With r²SCAN, we obtain for Cr₂VTe₄ in C2/m, no. 12 a volume per atom of 25.1 Å3/atom.

With r²SCAN, we obtain for Dy2Ni2Cd3 in Cmmm a volume per atom of 20.3 Å3/atom.

Experiment gives YTl3 (Pm-3m) a volume of 25.63 Å³/atom (diffraction). Calculations on AuCu3-type YTl₃ in Pm3̄m, no. 221 with r²SCAN yield a volume per atom of 26.5 Å3/atom.

As measured, CaAl2O4 (P21/c) has a volume of 12.73 Å³/atom (diffraction). Calculations on monocalcium aluminate in P2₁/m, no. 11 with r²SCANh yield a volume per atom of 10.2 Å3/atom.

Calculations on Ba₄Nb₂₅O₄₀ in P2/m, no. 10 with r²SCAN yield a volume per atom of 13.1 Å3/atom.

With r²SCAN, we obtain for YScV₂O₈ in I4̄m2, no. 119 a volume per atom of 12.5 Å3/atom.

With r²SCAN+rVV10, we obtain for DyTiSbO₆ in P312, no. 149 a volume per atom of 12.4 Å3/atom.

With r²SCAN, we obtain for Sr2CaUO6 in P21/c a volume per atom of 15.2 Å3/atom.

When Li2SnSe3 (Cc) is measured, the volume is 25.08 Å³/atom (173 K, diffraction). Calculations on Li2SnSe3 in Cc with r²SCAN+rVV10 yield a volume per atom of 25.2 Å3/atom.

When MgAl2S4 (Pnma) is measured, the volume is 19.10 Å³/atom (diffraction). With HSE06+D3, we obtain for magnesium thioaluminate in R3̄m, no. 166 a volume per atom of 19.7 Å3/atom.

Calculations on SrCdBiH in P4/nmm, no. 129 with r²SCAN+rVV10 yield a volume per atom of 23.7 Å3/atom.

When Sr2Nb5O9 (P4/mmm) is measured, the volume is 12.90 Å³/atom (293 K, diffraction). With GGA-PBEsol, we obtain for Sr₂Nb₅O₉ in P4/mmm, no. 123 a volume per atom of 12.8 Å3/atom.

Calculations on BeAu2SiTe4 in I-4 with r²SCAN+rVV10 yield a volume per atom of 27.0 Å3/atom.

Calculations on Cr₂(PO₄)(P₂O₇) in C2/c, no. 15 with r²SCAN+U yield a volume per atom of 11.9 Å3/atom.

Experiment gives Hg3ZrS2Cl6 (P21/c) a volume of 26.16 Å³/atom (diffraction). With r²SCAN+rVV10, we obtain for Hg₃ZrS₂Cl₆ in P2₁/c, no. 14 a volume per atom of 25.9 Å3/atom.

Calculations on MoOBr3 in P21/c with r²SCAN+U+rVV10 yield a volume per atom of 25.4 Å3/atom.

Calculations on Er₁₁Ir₄Tl₉ in Cmmm, no. 65 with r²SCAN yield a volume per atom of 23.9 Å3/atom.

With r²SCAN, we obtain for Y₅Ir₄Si₁₀ in P4/mbm, no. 127 a volume per atom of 17.8 Å3/atom.

Calculations on pyrochlore La2Hf2O7 in Fd-3m with r²SCAN yield a volume per atom of 14.2 Å3/atom.

Calculations on Mg₂Sn₂AsP₃ in C2, no. 5 with HSE06+D3 yield a volume per atom of 24.5 Å3/atom.

Calculations on antiperovskite La3AlN in Pm-3m with r²SCAN yield a volume per atom of 26.5 Å3/atom.

Calculations on Ti2GaN in P63/mmc with GGA-PBEsol yield a volume per atom of 12.7 Å3/atom.

Calculations on RbNb4HO5 in P4/mmm with r²SCAN yield a volume per atom of 13.0 Å3/atom.

With r²SCAN, we obtain for Y₂SbTe in R3̄m, no. 166 a volume per atom of 29.7 Å3/atom.

With r²SCAN, we obtain for La₂Al₂Pb₃ in C2/m, no. 12 a volume per atom of 29.1 Å3/atom.

Calculations on ScGeTe4 in Cmc21 with r²SCAN+D4 yield a volume per atom of 30.1 Å3/atom.

With r²SCAN, we obtain for epsilon-FeSi in P213 a volume per atom of 11.0 Å3/atom.

Experiment gives Ca4IrO6 (R-3c) a volume of 12.59 Å³/atom (293 K, diffraction). With PBE0, we obtain for Ca₄IrO₆ in R3̄c, no. 167 a volume per atom of 12.8 Å3/atom.

Calculations on AgCuZnGeTe4 in I-4 with r²SCAN yield a volume per atom of 28.9 Å3/atom.

Experiment gives Ca2P2Se6 (P21/c) a volume of 24.90 Å³/atom (diffraction). Calculations on Ca2P2Se6 in P21/c with r²SCAN yield a volume per atom of 25.3 Å3/atom.

Calculations on stannite-type copper zinc germanium sulfide with r²SCAN yield a volume per atom of 18.5 Å3/atom.

With r²SCAN, we obtain for SrCuBi in P63/mmc a volume per atom of 27.7 Å3/atom.